ordered Cd$_{0.5}$Hg$_{0.5}$Sb$_{2}$S$_{4}$ in C2/m was studied in PET-OMat-S+D3(BJ) (machine-learned potential), where its formation energy equals -0.4 eV/atom. Hg$_{3}$S$_{2}$Te in P3m1 was studied in Stillinger-Weber (force field) (remark: without LO-TO splitting), where its highest zone-center phonon frequency equals 338 cm-1. zinc-blende GaSb in F-43m (-1.2% biaxial strain in the (111) plane) was studied in PET-MAD-S 1.6+D3(BJ) (machine-learned potential), where its volume equals 28 Å³/atom. V$_{6}$WGe in Pm$\bar{3}$ was studied in PET-OMat-S (machine-learned potential), where its volume equals 14 Å³/atom. Measurements on Sc2Si2O7 (C2/m) find a volume of 11.47 Å³/atom (diffraction). Within PBEsol, Sc2Si2O7 in P21/c is found to have a volume of 11 Å³/atom. Within MACE-MPA-0 (machine-learned potential), Si4GeSn3 in Pmm2 is found to have a shear modulus (Hill average) of 22.94 GPa, a Young's modulus (Hill average) of 61.25 GPa, a Poisson's ratio (Hill average) of 0.335, a Vickers hardness (empirical estimate) of 3.464 GPa, a longitudinal speed of sound in a polycrystal of 4.616 km/s and a transverse speed of sound in a polycrystal of 2.298 km/s. Pb$_{2}$BiNbO$_{6}$ in C2/m was studied in PBEsol, where its mean electron effective mass equals 0.44 m_e. BiAlS$_{3}$ in P2$_{1}$/m was studied in HSE06 (remark: doubtful), where its mean electron effective mass equals 0.34 m_e. ordered Ba$_{2.5}$Sr$_{0.5}$OSe$_{2}$ in C2/m was studied in HSE06, where its formation energy equals -2.3 eV/atom. Within AM05, In$_{3}$NbS$_{4}$ in I$\bar{4}$3m is found to have a hole mass (harmonic mean over directions) of 1.251 m_e. Within SevenNet-l3i5 (machine-learned potential), Ti$_{4}$NbV$_{3}$Si$_{4}$ in I$\bar{4}$2m is found to have an elastic constant C44 of 82.60 GPa, a Poisson's ratio (Hill average) of 0.380, a longitudinal speed of sound in a polycrystal of 6.662 km/s, a transverse speed of sound in a polycrystal of 2.935 km/s and an elastic Debye temperature of 399.1 K. B$_{3}$N$_{2}$As in P3m1 (at a pressure of 8 GPa) was studied in TASK, where its density of states within about 0.2 eV of the Fermi level equals 0.069 states/eV per atom. WTa$_{2}$ in P$\bar{1}$ was studied in MACE-MPA-0 (machine-learned potential) (remark: without LO-TO splitting), where its highest zone-center phonon frequency equals 164 cm-1. Within HSE06, TiAs (titanium arsenide) in P6$_{3}$/mmc is found to have a volume of 17 Å³/atom. Ag$_{2}$HgSiOTe$_{3}$ in Cm was studied in r2SCAN, where its mean electron effective mass equals 0.15 m_e. ordered AuAlSe$_{0.5}$S$_{1.5}$ in P1 was studied in HSE06, where its mean distance from Se to its 4 nearest neighbours equals 2.511 Å. Within mBEEF, VNb$_{4}$N$_{5}$ in P$\bar{6}$m2 is found to have a formation energy of -1.2 eV/atom. Within GFN1-xTB (tight binding), TiRh7 in Fm-3m (+1% biaxial strain in the (001) plane) (remark: without LO-TO splitting) is found to have a highest zone-center phonon frequency of 220 cm-1. Within r2SCAN, ZrPdCuSn in F$\bar{4}$3m is found to have a formation energy of -0.5 eV/atom. SrCa$_{2}$Mg$_{6}$Sb$_{6}$ in P$\bar{3}$1m was studied in WC (remark: doubtful: it includes the strain energy of another functional's geometry), where its formation energy equals -0.8 eV/atom. Within PBEsol, ZnPbBi2 in I-42d is found to have a formation energy of 0.2 eV/atom. Pt$_{3}$Cd in Cmmm was studied in PBEsol, where its volume equals 16 Å³/atom. Within PBEsol, Rb2CdZn2O4 in C2/m is found to have a formation energy of -1.3 eV/atom. Within SevenNet-l3i5 (machine-learned potential), CaLiZrIn in F-43m is found to have a longitudinal speed of sound in a polycrystal of 4.027 km/s, a transverse speed of sound in a polycrystal of 2.054 km/s and an elastic Debye temperature of 236.7 K.